When Zr3Hf2S7Se3 (space group P3m1) (on the lattice of Zr3Pt2S7Se3) is calculated with HSE06+D3(BJ), the calculated direct gap E_g,dir is 1.443 eV.
We ran HSE06 on C13H11Br2N2Sb (space group Cm) (at 2 GPa) and found that its calculated direct gap E_g,dir is 2.981 eV.
When coesite (SiO2) (-0.8% uniaxial strain parallel to [001]) is calculated with mBJ (remark: doubtful: a label or description may not fit the structure that was computed), the calculated direct gap E_g,dir is 8.233 eV. As measured, unstrained SiO2 (P42/mnm) has an optical gap of 8.75 eV (single crystal, 290 K, optical absorption threshold).
We ran DD-RSH-CAM on r-BN ([1-100]–[11-20] shear strain: +4.5%) and found that its calculated direct gap E_g,dir is 7.487 eV. Experimentally, BN (hexagonal layered, P63/mmc) has a smallest direct gap of 6.36 eV (film, 300 K, photocurrent excitation spectroscopy).
We ran GW (G0W0@HSE06) on GaAlPAs (space group Pmm2, No. 25) and found that its calculated direct gap E_g,dir is 2.422 eV.
When Ga2SiGeO6 (space group P31m, No. 157) is calculated with mBEEF, the calculated direct gap E_g,dir is 3.714 eV.
When Mo3WO12 (space group Cm) (+3% biaxial strain in the (001) plane, other dimensions held) is calculated with HSEsol, the calculated direct gap E_g,dir is 3.333 eV.
We ran HSE06 on Ba2SiTeSe3 (space group P21/m) and found that its calculated direct gap E_g,dir is 2.699 eV.
When stannite Cu2HgGeS4 (space group I-42m) (-3% biaxial strain in the (110) plane, other dimensions held) is calculated with HSE06, the calculated direct gap E_g,dir is 1.263 eV, the E(ε) − E(0) is 20.28 meV atom⁻¹ and the average of the two in-plane principal stresses (tension taken as positive) is -5.731 GPa. As measured, unstrained Cu2HgGeS4 (high-temperature orthorhombic, Pmn21) has a band gap of 1.6 eV.
When LuPO4 (space group I41/a, No. 88) is calculated with HSE06, the calculated direct gap E_g,dir is 7.873 eV. In the lab, LuPO4 (I41/amd) shows an optical gap of 8.6 eV (host exciton creation energy).
When C3S8 (space group P-1) is calculated with M05, the calculated direct gap E_g,dir is 3.260 eV.
We ran HSE06+D3 on C2Cl4N3P (space group Cmcm) (+0.5% biaxial strain in the (001) plane) and found that its calculated direct gap E_g,dir is 4.987 eV and its directional harmonic mean hole mass ⟨1/m_h*⟩⁻¹ is 1.905 m0.